Calculated properties

We ran CAM-B3LYP on ErBiW2O9 [Pnma, No. 62] (on the r2SCAN structure) (remark: 4f levels left out) and found that its calculated energy gap is 7.20 eV.
Measurements on LiAlO2 (P41212) find a formation enthalpy of -1188.7 kJ/mol (γ, 298.15 K, solution calorimetry). We ran DFT-PBE on LiAlO2 [P41212, No. 92] and found that its formation energy per atom is -2.72 eV per atom.
When zinc-blende BeSe [F-43m, No. 216] is calculated with r²SCANh, the formation energy per atom is -0.97 eV per atom.
When NaCrSi2O6 (C2/c) is measured, a = 9.579, b = 8.722, c = 5.267 Å (single crystal, 297 K, single-crystal X-ray diffraction, on the paper's own axes). We ran DFT (r2SCAN) on NaCrSi2O6 pyroxene and found that its unit-cell parameter a is 9.589 Å, its lattice parameter b is 8.708 Å, its c-axis length is 5.278 Å and its ∠(a, c) is 107.68 °.
We ran HSE06+D3 on double perovskite Ba2CoWO6 and found that its calculated E_g^dir is 3.56 eV.
Measurements on CaCl2 (Pnnm) find a formation enthalpy of -795 kJ/mol, or -2.747 eV/atom (298.15 K). When hydrophilite (CaCl2) is calculated with r²SCAN+D4, the formation energy per atom is -2.79 eV per atom.
Experiment gives PrNi5 (P6/mmm) a Debye temperature of 334 K (calorimetric). When PrNi5 [P6/mmm, No. 191] is calculated with MS2, the longitudinal velocity of sound is 5.36 km/s, the transverse sound speed c_T is 2.86 km/s and the Debye temperature (Θ_D) is 397 K.
We ran vdW-DF-cx on HfAu [P4/nmm] and found that its atomic volume is 18.9 A^3/atom.
When WOCl4 [I4, No. 79] is calculated with DFT-PBEsol (remark: the highest polar mode's), the TO(Γ) frequency is 780 cm-1.
Experiment gives KBr (Fm-3m) a = 6.59 Å (rock salt, single crystal, X-ray diffraction). When rock-salt KBr [Fm-3m] is calculated with hybrid DFT (HSE06), the unit-cell parameter a is 6.647 Å.
In the lab, CsSnCl3 (Pm-3m) shows a volume of 33.35 Å³/atom (diffraction). When cubic CsSnCl3 is calculated with HSEsol, the atomic volume is 33.6 A^3/atom.
As measured, BaHo2ZnO5 (Pnma) has a static permittivity of 17.2 (ceramic, at 9.8 GHz). We ran HSEsol on BaHo2ZnO5 [Pnma] and found that its static relative permittivity is 18.1.
We ran r²SCAN0 on Heusler Ru2MnGa and found that its formation energy per atom is -0.35 eV per atom.
Experiment gives Sn (Fd-3m) a bulk modulus of 42.6 GPa (α (diamond cubic)). When α-Sn [Fd-3m] is calculated with revPBE, the bulk modulus is 33 GPa.
We ran HSE06+D3 on Yb2CdS4 [Fd-3m] and found that its formation energy per atom is -1.74 eV per atom.
In the lab, HoNiSb (F-43m) shows a = 6.262 Å (powder). We ran revPBE+D3 on half-Heusler HoNiSb and found that its unit-cell parameter a is 6.225 Å.
When half-Heusler HfNiSn is calculated with r²SCAN+D4, the elastic tensor component C33 is 270 GPa, the elastic tensor component C44 is 82.3 GPa and the elastic tensor component C66 is 82.3 GPa.
Experiment gives Sr (Fm-3m) a = 6.08 Å (fcc, 298 K). We ran PBE+D3 on fcc Sr and found that its unit-cell parameter a is 5.929 Å.
We ran revPBE on Bi2ZnB2O7 [Pba2] and found that its G_iso is 41.6 GPa, its isotropic modulus of elasticity E is 105 GPa, its ν_iso is 0.269, its elastic tensor component C11 is 139 GPa, its elastic tensor component C12 is 42.0 GPa and its elastic tensor component C13 is 49.0 GPa.
Measurements on NaInSe2 (R-3m) find a = 3.972, c = 20.89 Å (powder, X-ray diffraction). We ran RPBE on NaInSe2 [R-3m, No. 166] and found that its unit-cell parameter a is 4.090 Å and its c-axis length is 21.515 Å.
We ran r²SCAN+rVV10 with independent particles and HSE06's gap, where absorption reaches 1 per μm on CsSbS2 [P21/c] (on the r2SCAN+rVV10 structure) (remark: by direct transitions alone, 0.17 eV above the indirect gap) and found that its calculated optical band gap energy is 2.79 eV.
When otavite (CdCO3) [R-3c] is calculated with DFT (r2SCAN), the elastic tensor component C33 is 107 GPa, the elastic tensor component C44 is 36.1 GPa and the elastic tensor component C66 is 46.2 GPa.
We ran DFT (r2SCAN) on LaIr3 [R-3m, No. 166] and found that its formation energy per atom is -0.58 eV per atom.
Experimentally, CeIn3 (Pm-3m) has a = 4.68 Å (AuCu3 type). We ran HSE06+D3 on CeIn3 [Pm-3m, No. 221] and found that its unit-cell parameter a is 4.624 Å.